First-principles data

Calculations on In2CuBi (space group Fm-3m) (at 8 GPa) with DFT-PBEsol yield a volume of 21.3 A^3/atom.
With PET-OMat-S (machine-learned potential), we obtain for GaAlAsSb (space group R3m) (+2% equibiaxial strain in (0001)) a volume of 27.9 A^3/atom.
With PET-OMat-S (machine-learned potential), we obtain for monoclinic ZrO2 (space group P21/c) a volume of 12.0 A^3/atom. Measurements on it find a volume of 11.88 Å³/atom (diffraction).
Calculations on ordered Sn₀.₁₂₅Si₀.₈₇₅C (space group R3m) with DFT-PBE yield a volume of 11.2 A^3/atom.
With rev-vdW-DF2, we obtain for ScGe₂SbTe₅ (space group P3m1) a volume of 29.3 A^3/atom.
With PET-OMat-S (machine-learned potential), we obtain for NaZnSb (space group P4/nmm) a volume of 25.2 A^3/atom. Experiment gives it a volume of 24.61 Å³/atom (diffraction).
Calculations on ordered Ta₀.₂₅Nb₀.₇₅Se₂ (space group P2/m) (+1% equibiaxial strain in (100)) with DFT-PBEsol yield a volume of 21.5 A^3/atom.
With PET-OMAD-S (machine-learned potential), we obtain for ordered In₀.₅Ga₀.₅As (space group P1) a volume of 25.4 A^3/atom.
Calculations on Ti₃Mo₃Al₂C₄ (space group P-3m1) (P = 8 GPa) with DFT-PBEsol yield a volume of 11.8 A^3/atom.
Calculations on WMoO6 (space group P4/n) (+2.4% biaxial strain in the (001) plane) with DFT-PBEsol yield a volume of 14.0 A^3/atom.
With DFT-r2SCAN, we obtain for Zn₃Sb₂ (space group Pn-3m) a volume of 24.8 A^3/atom.
Calculations on Hf₂NbN₂ (space group R3m) with PET-OMAD-S (machine-learned potential) yield a volume of 13.1 A^3/atom.